LuCuTe₂ (space group R-3m, #166); HSE06 hybrid DFT; enthalpy of formation: -0.91 eV atom⁻¹
ScBi3Se4Te2 (space group Cm); HSE06+D3(BJ); calculated minimum direct energy gap: 1.097 eV
Sn₂CoAg₅ (space group R3m, #160); AM05; density of states within about 0.2 eV of the Fermi energy: 0.494 states/eV per atom; electron spin polarization in an energy window around EF: -27.58 %; maximum atom-resolved spin moment: 0.924 μB
CsGeSbCl₆ (space group P312, #149); DFT (PBEsol); calculated minimum direct energy gap: 3.029 eV
HgGeSe (space group P3m1, #156); rSCAN; spectral reflectance at 589 nm: 48.26 %; n(589 nm): 4.473; absorption index k at 589 nm: 2.150; n(193 nm): 0.751; absorption index k at 193 nm: 1.972
Ir₇Ta (space group Fm-3m, #225); r2SCAN meta-GGA; density of states within about 0.2 eV of the Fermi energy: 0.768 states/eV per atom
C₁₈H₁₀Br₂N₂O₄ (space group P2₁/c, #14), pressurized to 0.5 GPa; DFT-LDA; calculated bandgap: 0.50 eV
rutile tungsten dioxide (space group P4₂/mnm, #136), pressurized to 1.5 GPa; DFT (PBEsol); mean atomic volume: 10.9 Å3/atom; vs measured: WO2 (P21/c) at ambient pressure: volume 11.09 Å³/atom (diffraction)
Ni2CuSn (space group Fm-3m), +1.5% uniaxial strain along [001], other dimensions held; r2SCAN meta-GGA; mean nearest-neighbour (NN) spacing: 2.577 angstrom; distance from copper to the closest atom in its first coordination shell: 2.577 angstrom; first-shell Cu bond distance (max.): 2.577 angstrom
Hf3NbRh12 (space group Im-3m), at 8 GPa; r2SCAN meta-GGA; a-axis length: 7.726 angstrom; D_calc: 13.42 g cm⁻³; mean nearest-neighbour (NN) spacing: 2.718 angstrom; distance from rhodium to the closest atom in its first coordination shell: 2.714 angstrom; first-shell Rh bond distance (max.): 2.748 angstrom; volume strain εV: -2.943 %
Mo₂S₂SeTe, nanosheet, strained +1.6% along both in-plane axes; HSE12s (remark: doubtful); VBM depth below vacuum: 6.14 eV
Pd₂PtMn₃ (space group P4/mmm, #123); DFT-LDA (remark: not the ground state); net magnetic moment μ: 2.16 Bohr magnetons per atom
CrV₂S₄Se₂ (space group P3m1, #156), (0001) in-plane biaxial strain of +0.75%; rev-vdW-DF2; strain perpendicular to the (0001) plane: -0.391 %
PdO₂F₅ (space group P1, #1); rev-vdW-DF2; enthalpy of formation: -0.82 eV atom⁻¹
Ni₂Fe₃ (space group P4/mmm, #123), uniaxial ε_[100] = +1.6%, ε⊥ = 0; r2SCAN meta-GGA; density of states within about 0.2 eV of the Fermi energy: 0.671 states/eV per atom; electron spin polarization in an energy window around EF: -60.90 %; maximum atom-resolved spin moment: 2.973 μB; elastic strain energy: 3.044 meV per atom; uniaxial stress (tension positive): 4.889 GPa; vs measured: unstrained Fe0.6Ni0.4 (alloy, Fm-3m): ordered moment 2.44 μB (polycrystal, for Fe, 298 K, disordered, neutron scattering)
ordered Cs₀.₅Li₁.₅S (space group P-4m2, #115); DFT (PBEsol); softest optical mode frequency at q = 0 (negative if unstable): -177.5 1/cm
PdNa₂O₃ (space group C2/m, #12); DFT (PBEsol) (remark: without LO-TO splitting); highest optical phonon frequency at Γ: 544 1/cm
Lu2OS2 (space group P21/c); PBE0; calculated minimum direct energy gap: 4.652 eV
Sn₃NiRu₂La₃ (space group P-62m, #189); SG4; density of states within about 0.2 eV of the Fermi energy: 0.634 states/eV per atom
HfSrBaS₄ (space group I4mm, #107); r2SCAN meta-GGA; mean atomic volume: 26.7 Å3/atom
Mo₃CrV₈ (space group C2/m, #12); r2SCAN meta-GGA; mean atomic volume: 13.7 Å3/atom
PdFeB₂ (space group Imma, #74), ferromagnetic; DFT (PBEsol); enthalpy of formation: -0.19 eV atom⁻¹
Co₄FeCr₃ (space group Pmm2, #25); PET-OMat-S (machine-learned potential); configurational energy (Fmm2 ordering taken as zero): -3.942 meV per atom
Mg2Hg2ZnSe5 (space group Imm2), on the lattice of Mg2Cd2ZnSe5; DFT (PBEsol); bulk modulus: 55 GPa
YSc2Te3 (space group P-3m1); LAK; density of states within about 0.2 eV of the Fermi energy: 0.670 states/eV per atom
Mn₂LuB₆ (space group Immm, #71); LAK; net magnetic moment μ: 0.44 Bohr magnetons per atom
AuRbCs₄O₂Te (space group P4/mmm, #123); SevenNet-0 (machine-learned potential); enthalpy of formation: -1.05 eV atom⁻¹
Cu₄RuTa (space group F-43m, #216); MS-B86bl; calculated bandgap: 0.00 eV
NiVBaP₂ (space group I-4m2, #119), (001) in-plane biaxial strain of -1%; DFT (PBEsol); net magnetic moment μ: 0.19 Bohr magnetons per atom
V₂Sr₃Se₇ (space group I4/mmm, #139), pressurized to 1.5 GPa; BEEF-vdW; density of states within about 0.4 eV of the Fermi energy: 0.596 states/eV per atom; electron spin polarization in an energy window around EF: 68.66 %; maximum atom-resolved spin moment: 1.221 μB
C₁₂H₄I₄O₂S₄ (space group P-1, #2), (100) in-plane biaxial strain of -0.5%; optPBE-vdW; calculated bandgap: 0.00 eV
AgNi8In3 (space group R3m); r2SCAN meta-GGA; enthalpy of formation: 0.02 eV atom⁻¹